First-principles data

According to r2SCAN meta-GGA, enargite-type Cu$_{3}$PS$_{4}$ has a V/N of 17.1 Å³/atom. In experiments on it, the volume is 17.52 Å³/atom (diffraction).

According to r2SCAN meta-GGA, the Ti-Nb-Ir compound Ti$_{3}$NbIr$_{2}$ [#47] has a V/N of 15.6 Å³/atom.

At the r2SCAN+rVV10 level, Ag$_{2}$ZnSnSe$_{2}$S$_{2}$ [#5] shows a density of 5.35 g cm⁻³, an energy relative to competing phases of 42 meV per atom and an energy of cohesion of 3.29 eV per atom.

According to r2SCAN meta-GGA, Bi15PdV16O64 [Imm2] has a density of 6.19 g cm⁻³, an energy relative to competing phases of 22 meV per atom and an energy of cohesion of 5.14 eV per atom.

According to r2SCAN, against HSE06's band edges, a Cu interstitial in gallium niobium oxide GaNb$_{3}$O$_{9}$ [#26] has a trap depth of the deepest defect level, relative to the nearest band edge of 1.63 eV.

According to r2SCAN meta-GGA, the hafnium aluminum silicide Hf$_{2}$AlSi [#38] has a formation energy from the elements of -0.67 eV per atom.

According to r2SCAN+U, the (110) facet of calcium iron oxide CaFe$_{2}$O$_{4}$ [#63] has a specific surface energy of 1.02 J/m^2.

At the r2SCANh level, Li$_{16}$Tl$_{15}$MgZn$_{16}$S$_{32}$ [#1] shows a density of 5.21 g cm⁻³ and an energy relative to competing phases of 67 meV per atom.

According to DD-r2SCANH with spin-orbit coupling, the strontium zinc oxide SrZnO$_{2}$ [#62] has a computed band gap of 5.06 eV. Experiment gives SrZnO2 (Pnma) a band gap of 3.95 eV (nanostructure, optical absorption edge).

According to r2SCAN+rVV10, the iridium aluminum bismuth arsenide IrAl$_{15}$Bi$_{8}$As$_{8}$ [#5] has a computed band gap of 0.09 eV.

At the r2SCAN+rVV10 level, Ag2TeSe3 [Cc] shows a V/N of 22.8 Å³/atom.

According to r2SCAN meta-GGA, La2Rh2Au [Cmmm] has a density of 9.73 g cm⁻³, an energy relative to competing phases of 8 meV per atom, an energy of cohesion of 5.23 eV per atom and a density of states at the Fermi energy of 0.55 per eV per atom.